DFT results

compound; space group; measured; theory; result
Ca3Ti2Si3O12; Ia-3d; -; HSE; largest magnitude of the magnetisation integrated over one Ti-centred atomic sphere 0.72 μB
rhombohedral BiNiO3 (bismuth nickelate); R3, #146; BiNiO3 (P-1): ordered moment = 1.76 μB (for Ni, 5 K, neutron powder diffraction); HSE; largest magnitude of the magnetisation integrated over one Ni-centred atomic sphere 1.49 μB
CrTiIrO6; P42nm; -; HSE; "largest magnitude of the magnetisation integrated over one Cr-centred atomic sphere 2.34 μB; largest magnitude of the magnetisation integrated over one Ir-centred atomic sphere 0.80 μB; largest magnitude of the magnetisation integrated over one O-centred atomic sphere 0.12 μB"
triclinic KFe(HSO4)(SO4)·2H2O; P1, #1; -; HSE; largest magnitude of the magnetisation integrated over one Fe-centred atomic sphere 3.50 μB